First-principles data

cubic potassium tantalate, -1.2% (001) biaxial strain; r2SCAN meta-GGA; mean atomic volume: 12.5 Å³/atom [observed: unstrained KTaO3 (Pm-3m): volume = 12.69 Å³/atom (298 K, diffraction)]